Calculated properties

| Compound | Space group | Case | Functional | Result | measured |
|---|---|---|---|---|---|
| GaGeSiO6 | P2 | - | DFT-LDA | heat of formation -2.05 eV per atom | - |
| AlTaO4 | Pbcn | -0.8% biaxial strain in the (010) plane | MACE-MPA-0 (machine-learned potential) | V/N 10.2 Å³ per atom | unstrained AlTaO4 (Pbcn): volume 10.06 Å³/atom (diffraction) |
| Cu₆PAs | P4/mmm | - | SCAN | density of electronic states g(E) within roughly 0.2 eV on either side of the Fermi level 0.286 states/eV per atom | - |
| RuNiSi₂ | P2₁ | under biaxial strain of -3.6% in the (001) plane | DFT (PBEsol) | length of lattice vector a 4.395 Å; lattice parameter b 4.436 Å; lattice parameter c 4.737 Å; crystal density 7.764 g/cm^3; average nearest-neighbour interatomic distance 2.321 Å; d_min(Ni–first shell) 2.331 Å | - |
| SnSSe | P2/m | - | optB88-vdW | V/N 25.2 Å³ per atom | - |
| Au₃Ag₃In₂ | Pmm2 | - | DFT (PBE) | density of electronic states g(E) within roughly 0.2 eV on either side of the Fermi level 0.258 states/eV per atom | - |
| GeS2 | P42/nmc | - | PBE+D3(BJ) | crystal density 3.464 g/cm^3; average nearest-neighbour interatomic distance 2.248 Å; length of lattice vector a 3.483 Å; lattice parameter c 10.81 Å; shortest Ge–X distance (X any atom) 2.248 Å | a = 3.469, c = 10.975 Å (powder, Rietveld refinement); GeS2 (orthorhombic, Fdd2): density 3.01 g/cm³ (298 K) |
| KNaO | F-43m | - | PW91 | electron band mass 0.36 m_0 | - |